Computed values

We ran PBEsol on scheelite-type SmAsO<sub>4</sub> (under biaxial strain of -0.8% in the (001) plane) and found that its lattice constant a is 5.040 Å, its lattice constant c is 11.38 Å, its density is 6.643 g/cm³, its mean distance to the nearest neighbour is 1.819 Å, its shortest distance from O to its first shell of neighbours is 1.706 Å and its longest distance from O to its first shell of neighbours is 1.706 Å.
When orthorhombic In<sub>2</sub>Co [Fddd] is calculated with r2SCAN, the lattice constant a is 5.160 Å, the lattice constant b is 9.486 Å, the lattice constant c is 17.68 Å, the density is 8.859 g/cm³, the mean distance to the nearest neighbour is 2.656 Å and the shortest distance from Co to its first shell of neighbours is 2.653 Å. Measurements on In2Co (Fddd) find a = 5.3, b = 9.405, c = 17.858 Å (295 K, X-ray diffraction, on the paper's own axes) and a density of 8.68 g/cm³ (CuMg2 type).
When tetragonal BaF<sub>2</sub> [P4/nmm] (-0.5% axial strain in the [110] direction) is calculated with HSE06, the lattice constant a is 4.043 Å, the lattice constant c is 6.742 Å, the density is 5.284 g/cm³, the mean distance to the nearest neighbour is 2.608 Å, the shortest distance from Ba to its first shell of neighbours is 2.595 Å and the longest distance from Ba to its first shell of neighbours is 2.993 Å. When unstrained BaF2 (Fm-3m) is measured, the density is 4.85 g/cm³ (single crystal).
When In4BiS3 [I4/mmm] is calculated with r2SCAN, the lattice constant a is 5.877 Å, the lattice constant c is 11.41 Å, the density is 6.444 g/cm³, the mean distance to the nearest neighbour is 2.804 Å, the shortest distance from In to its first shell of neighbours is 2.695 Å and the longest distance from In to its first shell of neighbours is 3.008 Å.
We ran PBEsol on tetragonal Ni<sub>5</sub>PdPtCo [P4/mmm] (+1% axial strain in the [110] direction) and found that its lattice constant a is 3.687 Å, its lattice constant c is 6.857 Å, its density is 11.65 g/cm³, its mean distance to the nearest neighbour is 2.469 Å, its shortest distance from Ni to its first shell of neighbours is 2.427 Å and its longest distance from Ni to its first shell of neighbours is 2.619 Å.
When InTe2 [P-3m1] is calculated with r2SCAN, the lattice constant a is 4.346 Å, the lattice constant c is 5.622 Å, the density is 6.681 g/cm³, the mean distance to the nearest neighbour is 2.999 Å, the shortest distance from Te to its first shell of neighbours is 2.999 Å and the longest distance from Te to its first shell of neighbours is 3.430 Å.
We ran r2SCAN on Ga3BP4 [I-42m] (at 3 GPa) and found that its lattice constant a is 5.178 Å, its lattice constant c is 20.61 Å, its density is 4.132 g/cm³, its mean distance to the nearest neighbour is 2.128 Å, its shortest distance from P to its first shell of neighbours is 2.003 Å and its longest distance from P to its first shell of neighbours is 2.024 Å.
When rhombohedral HfVCN [R3m] is calculated with r2SCAN, the lattice constant a is 3.096 Å, the lattice constant c is 15.04 Å, the density is 10.19 g/cm³, the mean distance to the nearest neighbour is 2.152 Å, the shortest distance from V to its first shell of neighbours is 2.104 Å and the longest distance from V to its first shell of neighbours is 2.177 Å.
We ran r2SCAN on monoclinic TiSi<sub>2</sub>O<sub>6</sub> [C2] (+2.4% axial strain in the [010] direction) and found that its lattice constant a is 9.302 Å, its lattice constant b is 5.028 Å, its lattice constant c is 5.650 Å, its density is 2.514 g/cm³, its mean distance to the nearest neighbour is 1.641 Å and its shortest distance from O to its first shell of neighbours is 1.619 Å.
We ran HSE06+D3 on tetragonal CH<sub>4</sub>N<sub>2</sub>Se [P4/nmm] (2 GPa) and found that its lattice constant a is 5.368 Å, its lattice constant c is 6.206 Å, its density is 2.284 g/cm³, its mean distance to the nearest neighbour is 1.157 Å, its shortest distance from N to its first shell of neighbours is 1.029 Å and its longest distance from N to its first shell of neighbours is 1.182 Å.
We ran r2SCAN on orthorhombic Al<sub>2</sub>CuIr [Cmme] and found that its lattice constant a is 5.072 Å, its lattice constant b is 8.055 Å, its lattice constant c is 5.203 Å, its density is 9.677 g/cm³, its mean distance to the nearest neighbour is 2.543 Å and its shortest distance from Ir to its first shell of neighbours is 2.558 Å. As measured, it has a = 5.065 Å (X-ray powder diffraction, on the paper's own axes).
We ran HSE06+D3 on monoclinic GaAl<sub>5</sub>In<sub>2</sub>Te<sub>4</sub>S<sub>4</sub> [Cm] (under biaxial strain of +2.4% in the (100) plane) and found that its lattice constant a is 33.81 Å, its lattice constant b is 3.965 Å, its lattice constant c is 6.865 Å, its density is 3.955 g/cm³, its mean distance to the nearest neighbour is 2.534 Å and its shortest distance from Ga to its first shell of neighbours is 2.476 Å.
We ran r²SCAN+D3(BJ) on TaS2 [R-3m] (at 2 GPa) and found that its lattice constant a is 3.339 Å, its lattice constant c is 17.66 Å, its density is 7.159 g/cm³, its mean distance to the nearest neighbour is 2.457 Å, its shortest distance from Ta to its first shell of neighbours is 2.457 Å and its longest distance from Ta to its first shell of neighbours is 2.457 Å. Experiment gives TaS2 (phase not stated) at ambient pressure a density of 6.86 g/cm³.
We ran r2SCAN on cubic Pt<sub>6</sub>Ti<sub>2</sub>B [Fm-3m] and found that its lattice constant a is 8.097 Å, its density is 15.98 g/cm³ and its mean distance to the nearest neighbour is 2.265 Å.
We ran PBEsol on Li2CoCrO4 [C2/m] (+1% uniaxial strain along [001]) and found that its lattice constant a is 9.556 Å, its lattice constant b is 2.819 Å, its lattice constant c is 4.963 Å, its density is 4.759 g/cm³, its mean distance to the nearest neighbour is 1.962 Å and its shortest distance from O to its first shell of neighbours is 1.922 Å.
We ran r²SCAN+D3(BJ) on Ga8Te3Se5 [P3m1] (+3% biaxial strain in the (0001) plane) and found that its lattice constant a is 3.995 Å, its lattice constant c is 32.19 Å, its density is 4.984 g/cm³, its mean distance to the nearest neighbour is 2.503 Å, its shortest distance from Te to its first shell of neighbours is 2.642 Å and its longest distance from Te to its first shell of neighbours is 2.644 Å.
When rhombohedral Al<sub>3</sub>In<sub>4</sub>P<sub>4</sub>As<sub>3</sub> [R3m] (1 GPa) is calculated with r2SCAN, the lattice constant a is 4.084 Å, the lattice constant c is 70.13 Å, the density is 4.371 g/cm³, the mean distance to the nearest neighbour is 2.449 Å, the shortest distance from In to its first shell of neighbours is 2.522 Å and the longest distance from In to its first shell of neighbours is 2.632 Å.
We ran r²SCAN+D3(BJ) on monoclinic ZrHf<sub>4</sub>S<sub>8</sub>Te<sub>2</sub> [C2/m] (0.5 GPa) and found that its lattice constant a is 22.25 Å, its lattice constant b is 3.688 Å, its lattice constant c is 9.098 Å, its density is 6.031 g/cm³, its mean distance to the nearest neighbour is 2.559 Å and its shortest distance from Te to its first shell of neighbours is 2.858 Å.
We ran PBEsol on Cd2SSeTe2Zn2 [Amm2] ((001) plane strained biaxially by -2.4%) and found that its lattice constant a is 4.099 Å, its lattice constant b is 8.346 Å, its lattice constant c is 12.43 Å, its density is 5.638 g/cm³, its mean distance to the nearest neighbour is 2.493 Å and its shortest distance from S to its first shell of neighbours is 2.395 Å.
When Mo2C [Pnma] is calculated with PBEsol, the lattice constant a is 10.40 Å, the lattice constant b is 3.022 Å, the lattice constant c is 4.644 Å, the density is 9.279 g/cm³ and the mean distance to the nearest neighbour is 2.096 Å. As measured, Mo2C (phase not stated) has a density of 9.18 g/cm³ (directly measured density).
We ran r2SCAN on tetragonal Pt<sub>3</sub>ZrSr<sub>2</sub>Sb<sub>4</sub> [P-4m2] (under biaxial strain of +1.2% in the (001) plane) and found that its lattice constant a is 4.669 Å, its lattice constant c is 11.29 Å, its density is 9.030 g/cm³, its mean distance to the nearest neighbour is 2.890 Å, its shortest distance from Pt to its first shell of neighbours is 2.688 Å and its longest distance from Pt to its first shell of neighbours is 2.836 Å.
We ran r2SCAN on trigonal RhKCsF<sub>6</sub> [P3m1] and found that its lattice constant a is 6.002 Å, its density is 4.251 g/cm³, its mean distance to the nearest neighbour is 2.157 Å, its shortest distance from Rh to its first shell of neighbours is 1.923 Å and its longest distance from Rh to its first shell of neighbours is 1.932 Å.
When bismuthinite (Bi2S3) [Pnma] (-1% uniaxial strain along [001]) is calculated with r²SCAN+D3(BJ), the lattice constant a is 11.39 Å, the lattice constant b is 3.991 Å, the lattice constant c is 10.96 Å, the density is 6.856 g/cm³, the mean distance to the nearest neighbour is 2.658 Å and the shortest distance from Bi to its first shell of neighbours is 2.611 Å. As measured, Bi2S3 (Pnma) has a = 11.269, b = 3.972, c = 11.129 Å (diffraction, on the paper's own axes). As measured, unstrained Bi2S3 (orthorhombic, Pnma) has a density of 6.81 g/cm³.
We ran r2SCAN on triclinic Au<sub>3</sub>AgO<sub>4</sub> [P-1] (P-1 site ordering, fraction of unlike pairs = 57%) and found that its lattice constant a is 6.619 Å, its lattice constant b is 6.659 Å, its lattice constant c is 6.768 Å, its density is 10.20 g/cm³ and its mean distance to the nearest neighbour is 2.013 Å.
When monoclinic VAg<sub>2</sub>PO<sub>6</sub> [C2/m] (under biaxial strain of +2% in the (100) plane) is calculated with HSE06, the lattice constant a is 12.46 Å, the lattice constant b is 6.382 Å, the lattice constant c is 6.521 Å, the density is 5.046 g/cm³, the mean distance to the nearest neighbour is 1.711 Å and the shortest distance from V to its first shell of neighbours is 1.606 Å. As measured, VAg2PO6 (C2/m) has a = 12.431, b = 6.298, c = 6.3 Å (single crystal, single-crystal X-ray diffraction, on the paper's own axes).
We ran r2SCAN on LiSc2OsO6 [P21/c] (+0.5% biaxial strain in the (001) plane) and found that its lattice constant a is 5.075 Å, its lattice constant b is 5.363 Å, its lattice constant c is 9.077 Å, its density is 6.015 g/cm³, its mean distance to the nearest neighbour is 1.991 Å and its shortest distance from Li to its first shell of neighbours is 1.970 Å.
When orthorhombic FeY<sub>2</sub>C [Immm] (AFM, alternating (001) planes) is calculated with PBEsol, the lattice constant a is 3.496 Å, the lattice constant b is 3.639 Å, the lattice constant c is 12.67 Å, the density is 5.061 g/cm³ and the mean distance to the nearest neighbour is 2.110 Å.
When monoclinic C<sub>18</sub>H<sub>10</sub>Cl<sub>2</sub>N<sub>2</sub>O<sub>4</sub> [P2<sub>1</sub>/c] is calculated with r²SCAN+D3(BJ), the lattice constant a is 12.08 Å, the lattice constant c is 17.48 Å, the density is 1.791 g/cm³, the mean distance to the nearest neighbour is 1.201 Å and the β of the conventional cell is 114.0 °.
When monoclinic PtZrS<sub>4</sub> [P2/m] is calculated with r²SCAN+D3(BJ), the lattice constant a is 5.777 Å, the lattice constant b is 3.616 Å, the lattice constant c is 5.927 Å, the density is 5.564 g/cm³, the mean distance to the nearest neighbour is 2.447 Å and the β of the conventional cell is 92.15 °.
We ran PBEsol on CrFe5Al4 [P4/mmm] (+2.25% uniaxial strain along [001]) and found that its lattice constant a is 2.791 Å, its lattice constant c is 14.58 Å, its density is 6.421 g/cm³, its mean distance to the nearest neighbour is 2.434 Å, its shortest distance from Al to its first shell of neighbours is 2.449 Å and its longest distance from Al to its first shell of neighbours is 2.916 Å.
When tetragonal NiAu<sub>2</sub>Cr [I-4m2] (-2.4% axial strain in the [110] direction) is calculated with PBEsol, the lattice constant a is 3.782 Å, the lattice constant c is 7.999 Å, the density is 14.66 g/cm³, the mean distance to the nearest neighbour is 2.639 Å, the shortest distance from Au to its first shell of neighbours is 2.639 Å and the longest distance from Au to its first shell of neighbours is 2.752 Å.
When r-BN is calculated with r²SCAN+rVV10, the lattice constant a is 2.500 Å, the density is 2.340 g/cm³, the mean distance to the nearest neighbour is 1.444 Å, the shortest distance from B to its first shell of neighbours is 1.444 Å and the longest distance from B to its first shell of neighbours is 1.444 Å. Experiment gives BN (R3m) a = 2.504, c = 10.01 Å (rhombohedral, hexagonal axes) and a density of 2.25 g/cm³ (rhombohedral).